Calculated properties

PBEsol predicts that Mg$_2$VN$_3$ (Cmc2$_1$) has a magnetic moment per atom of 0.0 Bohr magnetons per atom.
r²SCAN gives CeNiSb (F$\bar{4}$3m) a bulk modulus B of 83 GPa.
Experimentally, Gd3Ni7B2 (P63/mmc) has a saturation moment per atom of 1.74 μB (4.2 K, at 7 T). r²SCAN predicts that Gd3Ni7B2 (P63/mmc) (remark: the magnetic order is undecided) has a largest site-resolved magnetic moment of 7.12 Bohr magnetons, a J$_s$ of 0.53 T, a spin polarization ratio at the Fermi energy (absolute value) of 9 % and an energy change from FM to the most stable non-FM ordering of -4 meV per magnetic atom.
PBEsol+DMFT at 600 K with a fixed double counting, paramagnetic predicts that MnFe$_2$Co$_3$ (P4/mmm) has a DMFT spectral gap in the paramagnetic state of 0.0 eV, a max. local √⟨m_z²⟩ (DMFT) of 3.58 Bohr magnetons and a DMFT long-time local moment along one axis in the paramagnetic state, maximum over sites of 3.38 Bohr magnetons.
TASK predicts that cubic perovskite BaZrO$_3$ has a calculated TASK lowest direct band gap minus fundamental band gap of 0.20 eV.
r²SCAN predicts that CdSb$_2$O$_6$ (P$\bar{3}$1m) has a ρ of 6.49 g/cm3, a formation energy with respect to competing phases of -47 meV/atom and an E$_{coh}$ per atom of 4.12 eV/atom.
r²SCAN predicts that monoclinic FeGe(1 0 0) has a surface energy per unit area of 1.2 J m-2.
Experimentally, BiCuS2 (Pnma) has a volume of 21.81 Å³/atom (diffraction). r²SCAN+rVV10 predicts that BiCuS2 (Pnma) has a V/N of 22 Å3/atom.
r²SCAN predicts that Mn$_5$As$_4$ (Cmc2$_1$) has a bulk modulus B of 70 GPa.
r²SCAN predicts that NbNi5 (F-43m) has a V/N of 12 Å3/atom.
r²SCAN predicts that CePtBi (F$\bar{4}$3m) has a largest site-resolved magnetic moment of 0.93 Bohr magnetons, a J$_s$ of 0.00 T and an energy change from FM to the most stable non-FM ordering of -1 meV per magnetic atom.
r²SCAN+rVV10 gives fluorite-type SrCl$_2$(2 1 1) (Fm$\bar{3}$m) a surface energy per unit area of 0.5 J m-2.
the RPA on the volume (on r²SCAN's orbitals) predicts that ZnGa$_3$Sb$_4$ (I$\bar{4}$2m) has a RPA atomic volume of 27.90 Å3/atom.
r²SCAN gives Mn$_3$CoSi$_4$ (R3) a largest site-resolved magnetic moment of 2.11 Bohr magnetons, a J$_s$ of 0.79 T, a spin polarization ratio at the Fermi energy (absolute value) of 57 % and an energy change from FM to the most stable non-FM ordering of 33.8 meV per magnetic atom.
Measurements on the (110) surface of InP (F-43m) find an ionisation energy of 5.85 eV ((110) face, photoemission). r²SCAN predicts that the (110) surface of zinc-blende InP (F-43m) has an ionization potential of 5.4 eV.
r²SCAN+rVV10 predicts that the (01-15) surface of BiSb (R3m) has a surface energy per unit area of 0.5 J m-2.